First-principles data

* Cr4N (Cmmm), at 7.5 GPa: DFT (PBEsol) (remark: without LO-TO splitting) highest optical phonon frequency at Γ 683 1/cm
* thallium zirconium bromide Tl₂ZrBr₆ (C2/m): HSE06 hybrid DFT (remark: without LO-TO splitting) highest optical phonon frequency at Γ 220 1/cm
* Y2AsN (P4/mmm), at 2.5 GPa: DFT-LDA (remark: without LO-TO splitting) highest optical phonon frequency at Γ 312 1/cm
* CrGe (P213), +1.5% biaxial strain in the (001) plane: HSE06 hybrid DFT (remark: doubtful; without LO-TO splitting) highest optical phonon frequency at Γ 229 1/cm
* In3Al3N2Sb4 (P3m1): PET-MAD-S 1.6 (machine-learned potential) (remark: without LO-TO splitting) highest optical phonon frequency at Γ 690 1/cm
* S1 Te1 Ti1 (P6̄m2), under an applied pressure of 6 GPa: rVV10 (remark: without LO-TO splitting) highest optical phonon frequency at Γ 364 1/cm
* C1 Sb1 Zr2 (P6₃/mmc): DFT (PBEsol) (remark: without LO-TO splitting) highest optical phonon frequency at Γ 556 1/cm
* francium molybdenum copper iodide Fr₂MoCuI₆ (Fm3̄m), under an applied pressure of 0.5 GPa: r2SCAN meta-GGA (remark: not the ground state; without LO-TO splitting) highest optical phonon frequency at Γ 165 1/cm
* Cd3 Hg1 S2 Te2 (P3m1), +2% [0001] uniaxial strain, lateral dimensions fixed: Stillinger-Weber (force field) (remark: without LO-TO splitting) highest optical phonon frequency at Γ 344 1/cm
* lithium magnesium rhodium hydride LiMgRhH₆ (F4̄3m): DFT (PBEsol) (remark: without LO-TO splitting) highest optical phonon frequency at Γ 2009 1/cm
* scandium niobium oxide ScNbO₄ (C2/m), under biaxial strain of +2.4% in the (001) plane: DFT (PBEsol) (remark: without LO-TO splitting) highest optical phonon frequency at Γ 842 1/cm
* Hf-Fe-Ga compound HfFeGa₅ (P4/mmm): PET-OMAD-S (machine-learned potential) (remark: without LO-TO splitting) highest optical phonon frequency at Γ 292 1/cm
* francium potassium fluoride FrKF₂ (R3̄m): r2SCAN meta-GGA (remark: without LO-TO splitting) highest optical phonon frequency at Γ 240 1/cm
* Ca2 N4 Se1 Sr6 (R3m), (0001)-plane biaxial strain: +1.6%, cell clamped out of plane: HSE06 hybrid DFT (remark: without LO-TO splitting) highest optical phonon frequency at Γ 426 1/cm
* lithium hydride LiH (R3m), under biaxial strain of -1.5% in the (0001) plane: r2SCAN+D4 (remark: without LO-TO splitting) highest optical phonon frequency at Γ 1193 1/cm; vs expt.: unstrained LiH (Fm-3m): highest zone-centre phonon = 590.4 cm⁻¹ (zone-centre TO phonon)
* Br1 Cl2 Tl1 (Cm): SevenNet-l3i5+D3(BJ) (machine-learned potential) (remark: without LO-TO splitting) highest optical phonon frequency at Γ 226 1/cm
* Zr3TiO (Pm-3m): PBEsol+U (remark: without LO-TO splitting) highest optical phonon frequency at Γ 511 1/cm
* β-V₂O₅ (P2₁/m), uniaxial strain ε = +2.4% along [100]: r2SCAN+D3(BJ) (remark: without LO-TO splitting) highest optical phonon frequency at Γ 1101 1/cm; vs expt.: unstrained V2O5 (P21/m): highest zone-centre phonon = 1017 cm⁻¹ (powder, Raman spectroscopy)
* lanthanum scandium indium nitride LaScIn₂N₄ (C2/m): PET-OMat-S+D3(BJ) (machine-learned potential) (remark: without LO-TO splitting) highest optical phonon frequency at Γ 551 1/cm
* Ta4NbW (C2/m), +1.6% biaxial strain in the (010) plane: PET-OMAD-S (machine-learned potential) (remark: without LO-TO splitting) highest optical phonon frequency at Γ 196 1/cm
* Ca-La-Ir compound CaLaIr (I4mm): DFT (PBEsol) (remark: without LO-TO splitting) highest optical phonon frequency at Γ 199 1/cm
* Bi1 O8 Sb3 (C2): DFT (PBEsol) (remark: without LO-TO splitting) highest optical phonon frequency at Γ 746 1/cm
* YAlWS6 (P312): DFT (PBEsol) (remark: without LO-TO splitting) highest optical phonon frequency at Γ 409 1/cm
* Ir-Pt compound IrPt₄ (I4/m), uniaxial strain ε = -2% along [110]: HSE06 hybrid DFT (remark: without LO-TO splitting) highest optical phonon frequency at Γ 186 1/cm
* Ca1 Sc1 Se1 Te1 (R3m): PET-OMat-S (machine-learned potential) (remark: without LO-TO splitting) highest optical phonon frequency at Γ 213 1/cm
* tetragonal CsN₃: r2SCAN+D3(BJ)-ATM (remark: without LO-TO splitting) highest optical phonon frequency at Γ 2091 1/cm; vs expt.: highest zone-centre phonon = 2022 cm⁻¹ (azide antisymmetric stretch (nu3), infrared active)
* SiGe (Fmmm): BEEF-vdW (remark: without LO-TO splitting) highest optical phonon frequency at Γ 473 1/cm; vs expt.: Si0.5Ge0.5 (diamond-type random alloy, Fd-3m): highest zone-centre phonon = 490 cm⁻¹ (film, 300 K, Raman scattering)
* barium oxide BaO (P6₃/mmc): r2SCAN meta-GGA (remark: without LO-TO splitting) highest optical phonon frequency at Γ 252 1/cm; vs expt.: BaO (Fm-3m): highest zone-centre phonon = 146 cm⁻¹ (infrared TO mode)
* Ta-Ru-Ni compound TaRuNi₄ (F4̄3m): HISS (remark: doubtful: the run may have ended in a false, metastable or unconverged electronic or spin state; without LO-TO splitting) highest optical phonon frequency at Γ 499 1/cm
* cubic ZnSe, uniaxial strain ε = +0.75% along [110]: DFT (PBEsol) (remark: without LO-TO splitting) highest optical phonon frequency at Γ 209 1/cm; vs expt.: unstrained ZnSe (zinc blende, F-43m): highest zone-centre phonon = 205 cm⁻¹ (powder, 300 K, Raman scattering)
* B2 C1 S1 (I4̄2d): MACE-MPA-0 (machine-learned potential) (remark: without LO-TO splitting) highest optical phonon frequency at Γ 716 1/cm
* In2 Mg1 S3 Se1 (P1), +3.6% [100] uniaxial strain, lateral dimensions fixed: DFT (PBEsol) (remark: without LO-TO splitting) highest optical phonon frequency at Γ 328 1/cm